{"formula": "AgAlSe2O8", "sg": "C2/m", "xc": "DFT (PBEsol)", "lowest Γ-point phonon frequency excluding acoustic modes (imaginary reported as negative) [cm^-1]": 34.54, "relative permittivity εr (electronic contribution, averaged over directions)": 3.445, "orientationally averaged refractive index in the long-wavelength limit": 1.856}
{"formula": "germanium dioxide", "sg": "C2/c, no. 15", "observed": "GeO2 (P42/mnm): electronic permittivity = 4.1 (in the basal plane); GeO2 (quartz, P3121): refractive index = 1.735", "xc": "r2SCAN meta-GGA", "relative permittivity εr (electronic contribution, averaged over directions)": 2.969, "orientationally averaged refractive index in the long-wavelength limit": 1.723}
{"formula": "VRu2Zn", "sg": "Fm-3m, no. 225", "case": "external pressure of 10 GPa", "xc": "r2SCAN meta-GGA", "lowest Γ-point phonon frequency excluding acoustic modes (imaginary reported as negative) [cm^-1]": 187.2}
{"formula": "FeIn", "sg": "Cmmm, no. 65", "xc": "r2SCAN+rVV10", "density of states N(E) averaged over approximately EF ± 0.4 eV [states/eV per atom]": 0.567, "spin polarisation in the vicinity of the Fermi level [%]": -40.63, "highest spin moment of any atom [μ_B]": 2.674}
{"formula": "Ga6P5Sb", "sg": "P3m1, no. 156", "xc": "GFN1-xTB (tight binding)", "bulk modulus [GPa]": 67}
{"formula": "Zr3C2N", "sg": "I4/mmm, no. 139", "xc": "DFT-LDA", "mean atomic volume [Å3/atom]": 12.2}
{"formula": "AgCu2PS4", "sg": "I-42m", "xc": "B1WC", "theoretical Eg [eV]": 2.45}
{"formula": "Li2Al2S3Se", "sg": "C2", "xc": "DFT (PBEsol)", "mean atomic volume [Å3/atom]": 20.3}
{"formula": "SrPt3Sn2", "sg": "P6/mmm, no. 191", "xc": "r2SCAN meta-GGA", "formation enthalpy [eV atom⁻¹]": -0.67}
{"formula": "ZnHfN2", "sg": "P3m1, no. 156", "case": "+1.5% strain applied along the [0001] axis", "xc": "evGW0@r2SCAN", "theoretical Eg [eV]": 3.27}
{"formula": "rock-salt potassium fluoride", "observed": "a = 5.347 Å (298 K), density = 2.48 g/cm³ (carobbiite)", "xc": "HSE06 hybrid DFT", "cell parameter a [Å]": 5.370, "calculated density [g/cm3]": 2.492, "mean nearest-neighbour distance [Å]": 2.685, "average distance between K and its 6 nearest neighbours [Å]": 2.685}
{"formula": "Cu2CdSnSeTe3", "sg": "Cm, no. 8", "case": "+3% uniaxial deformation along [010], cell otherwise fixed", "xc": "DFT (PBEsol)", "theoretical Eg [eV]": 0.00}
{"formula": "MgHf2Au3", "sg": "P4/mmm, no. 123", "case": "external pressure of 2.5 GPa", "xc": "HSE06 hybrid DFT", "mean atomic volume [Å3/atom]": 18.5}
{"formula": "Mg3Te2S", "sg": "Cc", "case": "+0.75% biaxial strain in the (001) plane", "xc": "r2SCAN meta-GGA", "longest Mg–neighbour distance in the first coordination sphere [Å]": 2.821, "strain component in the direction normal to (001) [%]": -0.572}
{"formula": "Ti2MoS5Se", "sg": "Cm", "xc": "r2SCAN+D3(BJ)", "density of states N(E) averaged over approximately EF ± 0.2 eV [states/eV per atom]": 0.433}
{"formula": "CsGaSe2", "sg": "C2/c, no. 15", "case": "external pressure of 2 GPa", "xc": "MACE-MPA-0 (machine-learned potential)", "mean atomic volume [Å3/atom]": 32.3}
{"formula": "Sr2CdO3", "sg": "Imm2, no. 44", "case": "(001)-plane biaxial strain: +2.4%", "xc": "DFT (PBEsol)", "mean atomic volume [Å3/atom]": 16.0}
{"formula": "KAuSe", "sg": "Cmcm, no. 63", "xc": "DFT-LDA", "theoretical direct gap Eg,dir [eV]": 2.012}
{"formula": "Fr2KIBr2", "sg": "C2/m, no. 12", "xc": "mBEEF", "remark": "doubtful: it includes the strain energy of another functional's geometry", "formation energy referenced to the P-3m1 phases of Fr2KI3 and Fr2KBr3 [meV/atom]": 6.083}
{"formula": "Sc2Zn3Al", "sg": "Cm, no. 8", "xc": "r2SCAN meta-GGA", "⟨d⟩ from the Sc site to its 16 NNs [Å]": 3.156}
{"formula": "Hf2NbTiN2", "sg": "Amm2, no. 38", "xc": "r2SCAN meta-GGA", "formation enthalpy [eV atom⁻¹]": -1.29}
{"formula": "Ga3AlAsSb3", "sg": "Pmm2", "xc": "r2SCAN meta-GGA", "mean atomic volume [Å3/atom]": 27.3}
{"formula": "SrMgPO4F", "sg": "C2/c, no. 15", "xc": "r2SCAN+D3(BJ)", "theoretical Eg [eV]": 6.27}
{"formula": "magnesium telluride", "sg": "P4/nmm, no. 129", "observed": "MgTe (F-43m): band gap = 3.6 eV", "xc": "DFT (PBEsol)", "theoretical direct gap Eg,dir [eV]": 1.922}